Calculated properties

formula; symmetry; case; theory; remark; result; experiment
cesium lithium vanadium oxide Cs2Li3VO4; Ibam, No. 72; -; PBE+U; -; net magnetic moment μ 0.20 μ_B/atom; -
MgSiO3 ilmenite; -; -; PET-MAD-S 1.6+D3(BJ) (machine-learned potential); -; "G_VRH 137.9 GPa; E_VRH 338.7 GPa; elastic constant C11 460.0 GPa; elastic constant C12 141.2 GPa; elastic constant C13 74.38 GPa; elastic constant C33 384.6 GPa"; "shear modulus 132 GPa (akimotoite), C11 472 GPa (ilmenite, single crystal), C12 168 GPa (ilmenite, single crystal), C13 70 GPa (ilmenite structure, 298 K), C33 382 GPa (ilmenite, single crystal); MgSiO3 (phase not stated): Young's modulus 90 GPa (ceramic)"
B2SbAs; P-4m2, No. 115; -; PET-OMat-S (machine-learned potential); -; mean atomic volume 16.2 Å3/atom; -
GaBNSb; R3m, No. 160; -; SevenNet-0 (machine-learned potential); -; "elastic constant C44 12.47 GPa; polycrystalline Poisson's ratio ν (Hill average) 0.350; longitudinal wave speed c_L in a polycrystal 3.510 km/s; S-wave velocity of the polycrystalline material 1.685 km/s; Debye temperature (elastic) 223.3 K"; -
niobium manganese boride NbMnB; Fmmm, No. 69; -; PET-OMat-S (machine-learned potential); -; lowest zone-center optical phonon frequency (negative if imaginary) -239.7 1/cm; -
La-Ir compound LaIr3; R-3m, No. 166; at 8 GPa; r2SCAN; -; volumetric change -3.579 %; -
MoAl2; P4/mmm; +1.5% biaxial strain in the (001) plane; PBEsol; without LO-TO splitting; ω_max(Γ) 363 1/cm; -
calcium ruthenium oxide Ca2RuO4; Cmce, No. 64; -; PBEsol; -; "density of states within about 0.4 eV of the Fermi energy 0.416 states/eV per atom; spin polarization near the Fermi level -7.94 %; highest spin moment of any atom 0.816 μB"; Ca2RuO4 (S-Pbca (insulating)): ordered moment 1.3 μB (for Ru, neutron powder diffraction)
Bi2Te2Se; -; two-dimensional structure; HSE06@PBE; doubtful; ionization potential (IP) 5.70 eV; -
InGaSiGeO7; P1, No. 1; -; r2SCAN; -; computed bandgap 3.55 eV; -
tungsten molybdenum telluride WMoTe4; P-6m2, No. 187; +0.5% biaxial strain in the (0001) plane; HSE06@PBE; -; computed smallest direct gap 1.421 eV; -
rubidium calcium nickel fluoride Rb4CaNi3F12; R-3m, No. 166; -; r2SCAN; -; net magnetic moment μ 0.30 μ_B/atom; -
FeYTeO6; P-31c, No. 163; -; PBE+U; -; formation energy per atom -2.35 eV per atom; -
titanium tungsten oxide TiWO4; I-4m2, No. 119; on the lattice of NbWO4; PBEsol; -; density of states within about 0.2 eV of the Fermi energy 0.370 states/eV per atom; -
zirconium tungsten nitride ZrWN2; P-6m2, No. 187; at 7.5 GPa; LAK; -; density of states within about 0.2 eV of the Fermi energy 0.099 states/eV per atom; -
beta-Zn2V2O7; C2/m; -; PBE; -; mean atomic volume 13.1 Å3/atom; volume 12.71 Å³/atom (diffraction)
TaNbVSi6; P2; -; SevenNet-l3i5 (machine-learned potential); -; lowest zone-center optical phonon frequency (negative if imaginary) 105.3 1/cm; -
antiperovskite RhFe3N; -; -1% biaxial strain in the (001) plane; LDA (VWN); -; "density of states within about 0.2 eV of the Fermi energy 1.156 states/eV per atom; spin polarization near the Fermi level -16.68 %; highest spin moment of any atom 2.387 μB"; -
BaPb2C2O6F2; R-3m; -2.25% biaxial strain in the (10-10) plane, other dimensions held; rev-vdW-DF2; -; "elastic strain energy 6.868 meV per atom; average in-plane stress (tensile positive) -3.202 GPa"; -
GeSi5; I-4m2, No. 119; -0.5% biaxial strain in the (110) plane; PBEsol; -; strain along the (110) plane normal 0.396 %; -
calcite-type ZnCO3; -; +1.5% biaxial strain in the (0001) plane; MACE-MPA-0 (machine-learned potential); -; mean atomic volume 10.0 Å3/atom; unstrained ZnCO3 (R-3c): volume 9.39 Å³/atom (diffraction)
MoWSe4; P-3m1; -; HSE06@PBE; -; computed smallest direct gap 1.956 eV; MoWSe4 (alloy, P63/mmc): smallest direct gap 1.56 eV (optical absorption at room temperature)
sodium copper fluoride Na2CuF4; P2_1/c, No. 14; -; PBE; doubtful; hole effective mass (harmonic mean over directions) 7.994 m_e; -
TiP; Fm-3m; -; PBE; -; mean atomic volume 15.5 Å3/atom; -